r2SCAN meta-GGA gives Ni4P3S5 (R3) a bulk modulus of 108 GPa.

r2SCAN meta-GGA predicts that La2Cu2Sn3 (Cmcm, #63) has an elastic constant (C11) of 130 GPa, an elastic constant (C12) of 40.7 GPa, an elastic constant (C13) of 57.2 GPa, an elastic constant (C22) of 137 GPa, an elastic constant (C23) of 35.9 GPa and an elastic constant (C33) of 121 GPa.

r2SCAN meta-GGA predicts that GdPtAs (P63/mmc) has a theoretical band gap of 0.00 eV.

r2SCAN meta-GGA predicts that Sr4O3F2 (C2/m, #12) has a mean Bader basin volume (Sr) of 17.7 Å³, a mean Bader basin volume (O) of 19.4 Å³ and a mean Bader basin volume (F) of 17.5 Å³.

r2SCAN meta-GGA predicts that Mg5In2Si2 (Cmce, #64) has a width of hyperbolic range of 0.00 eV and a mean interband ε2 from 800 to 2500 nm of 48.

r²SCAN+rVV10 gives YOBr (P4/nmm, #129) a nearest neighbours (Y–O) of 2.22 Å and a nearest neighbours (Y–Br) of 3.16 Å.

r2SCAN meta-GGA predicts that Au5In2Ga (P1) has a shear modulus of 14.1 GPa, a Young's modulus of 40.0 GPa, a Poisson ratio of 0.42, a density of 13.6 g/cm³, a hydrostatic bulk modulus of 78.5 GPa and a universal anisotropy index of 4.2.

r2SCAN meta-GGA predicts that Lu2FeC4 (Ibam) has a mean Bader basin volume (Lu) of 12.8 Å³, a mean Bader basin volume (Fe) of 10.9 Å³ and a mean Bader basin volume (C) of 11.9 Å³.

r2SCAN meta-GGA gives Ag7MgF12 (R-3) a field gradient Vzz (Mg) of 0.10 ×10²¹ V/m², a field gradient's asymmetry (Mg) of 0.00, a quadrupole coupling size (Mg) of 0.478 MHz and a highest NQR line (Mg) of 0.143 MHz.

r2SCAN meta-GGA predicts that LaIr2GaGe (P4/nmm, #129) has a states at Fermi level with spin-orbit coupling of 0.57 per eV per atom.

r2SCAN meta-GGA predicts that Ca2Ir2ZnIn3 (Cm, #8) has a width of hyperbolic range of 0.00 eV and a mean interband ε2 from 800 to 2500 nm of 31.

r²SCAN+rVV10 predicts that Fr4NaBr5 (I4, #79) has a field gradient Vzz (Fr) of -9.59 ×10²¹ V/m², a field gradient's asymmetry (Fr) of 0.86, a field gradient Vzz (Na) of 0.29 ×10²¹ V/m², a field gradient's asymmetry (Na) of 0.00, a quadrupole coupling size (Na) of 0.727 MHz and a highest NQR line (Na) of 0.363 MHz.

r2SCAN meta-GGA gives LiCaAlH6 (P-31c, #163) a r2SCAN gap without the coupling of 3.27 eV.

r2SCAN meta-GGA predicts that PdPtF6 (P2_1/c, #14) has a mean spins with what they induce (Pd) of 2 μB.

r2SCAN meta-GGA predicts that Sc8Sb3PTe4 (R-3m, #166) has a mean Bader charge (Sc) of 1.58 e, a mean Bader charge (Sb) of -1.70 e, a mean Bader charge (P) of -2.07 e and a mean Bader charge (Te) of -1.36 e.

r²SCAN+rVV10 predicts that Pa3TeBr7 (P3m1, #156) has an electron density of states mass of 4.0 m_e, an effective density of conduction states at 300 K of 2e+20 per cm³, a distance to the next conduction band of its spin of 0.13 eV, a distance to the conduction bottom of the other spin of 0.23 eV, a hole mass of 17 m_e and a hole density of states mass of 11 m_e.

r2SCAN meta-GGA gives Eu2GaO3F (P4/nmm, #129) an interband ε2 (3 eV) of 1.2 and an interband ε2 (5 eV) of 1.2.

r2SCAN meta-GGA gives La2MgNi3Sb4 (P-4m2) a volume of 21.6 Å³/atom.

r2SCAN meta-GGA gives AlAsO4 (Cmcm) a volume of 10.5 Å³/atom. In experiments on AlAsO4 (P3121), the volume is 13.63 Å³/atom (293 K, diffraction).

r2SCAN meta-GGA predicts that BaV2O6 (P21/c) has a nearest neighbours (V–O) of 1.63 Å and a nearest neighbours (Ba–O) of 2.73 Å.

r²SCAN+U gives NiMnF6 (R-3, #148) a bulk over shear modulus of 1.01, a longitudinal sound speed of 4.75 km/s, a transverse sound speed of 3.10 km/s, a mean sound speed of 3.40 km/s, a Debye temperature of 449 K and a minimum lattice thermal conductivity of 1.2 W/(m K).

r²SCAN+rVV10 gives Ca6Sb2AsP (P2_1/c, #14) an electron density of states mass of 0.89 m_e, an effective density of conduction states at 300 K of 2.1e+19 per cm³, a distance to the next conduction band of 0.14 eV, a hole mass of 0.78 m_e, a hole density of states mass of 0.83 m_e and an effective density of valence states at 300 K of 1.9e+19 per cm³.

r2SCAN meta-GGA gives ScMoC2 (R-3m, #166) a mean Bader charge (Sc) of 1.70 e, a mean Bader charge (Mo) of 1.58 e and a mean Bader charge (C) of -1.64 e.

r2SCAN meta-GGA gives Sr3Co2Sn7 (Cmmm, #65) a shear modulus of 27.2 GPa, a Young's modulus of 70.0 GPa, a Poisson ratio of 0.29, a density of 6.55 g/cm³, a hydrostatic bulk modulus of 55.2 GPa and a universal anisotropy index of 0.36.